Simulation summary

According to PBEsol, Sc2PBr (space group No. 123) has a cell volume per atom of 18.0 Å³ per atom.
At the PET-OMAD-S (machine-learned potential) level, Ge3Si (space group No. 187) (under uniaxial strain of -3% in the [0001] direction) shows a cell volume per atom of 21.6 Å³ per atom.
At the r2SCAN level, InGaTeSe (space group Ima2) (+1% uniaxial strain along [100]) shows a cell volume per atom of 28.8 Å³ per atom.
According to rev-vdW-DF2, PbSnSSe (space group No. 38) (under uniaxial strain of +0.8% in the [100] direction) has a cell volume per atom of 26.6 Å³ per atom.
At the PBEsol level, Mn6AlSnC2 (space group P4/mmm) shows a cell volume per atom of 11.0 Å³ per atom.
According to PBE, PbZn4Se5 (space group No. 139) (P = 3 GPa) has a cell volume per atom of 20.8 Å³ per atom.
According to PBEsol, Mg3ZnS4 (space group No. 8) has a cell volume per atom of 21.7 Å³ per atom.
At the Stillinger-Weber (force field) level, Cd4S3Se (space group No. 6) shows a cell volume per atom of 25.5 Å³ per atom.
According to PBE, YCu4Al8 (space group No. 139) (biaxially strained by +1% in the (100) plane) has a cell volume per atom of 15.6 Å³ per atom.
At the r2SCAN level, Au (biaxially strained by -0.75% in the (001) plane) shows a cell volume per atom of 17.5 Å³ per atom. Experimentally, unstrained Au (Fm-3m) has a volume of 16.88 Å³/atom (293 K, diffraction).
According to EAM (force field), Co2AgCu2 (space group No. 12) (under uniaxial strain of -2% in the [001] direction) has a cell volume per atom of 12.8 Å³ per atom.
At the PBEsol level, InAsO4 (space group No. 152) (biaxially strained by +1.6% in the (0001) plane) shows a cell volume per atom of 15.3 Å³ per atom.
At the GFN1-xTB (tight binding) level, In2GaAl2P5 (space group No. 8) (biaxially strained by -2% in the (001) plane) shows a cell volume per atom of 22.8 Å³ per atom.
At the LDA level, SiS2 (space group No. 136) shows a cell volume per atom of 16.8 Å³ per atom. In the lab, SiS2 (I-42d) shows a volume of 21.34 Å³/atom (diffraction).
According to PET-OMat-S (machine-learned potential), CsBiF6 (space group No. 148) (biaxially strained by +1% in the (0001) plane) has a cell volume per atom of 21.4 Å³ per atom. In the lab, unstrained CsBiF6 (R-3) shows a volume of 18.78 Å³/atom (diffraction).
At the GFN1-xTB (tight binding) level, W2MoVS8 (space group No. 25) (biaxially strained by -1.5% in the (010) plane) shows a cell volume per atom of 16.2 Å³ per atom.
According to PBE+D3(BJ), NbMoS4 (space group No. 187) (under uniaxial strain of -0.75% in the [11-20] direction) has a cell volume per atom of 17.8 Å³ per atom.
According to CHGNet 0.3.0 (machine-learned potential), GaAl2P3 (space group No. 8) (under uniaxial strain of +4.5% in the [001] direction) has a cell volume per atom of 21.1 Å³ per atom.
At the SevenNet-0 (machine-learned potential) level, Zr3Tl (space group No. 223) shows a cell volume per atom of 23.0 Å³ per atom.
At the SCAN level, GaBP2 (space group P3m1) (-2% uniaxial strain along [0001]) shows a cell volume per atom of 15.7 Å³ per atom.
According to PBE, monoclinic LaTaO4 (space group P21/c) has a cell volume per atom of 14.0 Å³ per atom. In experiments on it, the volume is 13.58 Å³/atom (diffraction).
At the MACE-MPA-0+D3(BJ) (machine-learned potential) level, Sb2Se2Te (space group No. 166) shows a cell volume per atom of 27.9 Å³ per atom. When Sb2Se2Te (R3m) is measured, the volume is 28.79 Å³/atom (diffraction).
At the MACE-MPA-0 (machine-learned potential) level, ScPb2NbO6 (space group No. 38) shows a cell volume per atom of 14.5 Å³ per atom.
According to vdW-DF-cx, MnB2 (space group No. 191) (remark: not the ground state) has a cell volume per atom of 7.5 Å³ per atom. In experiments on it, the volume is 7.92 Å³/atom (diffraction).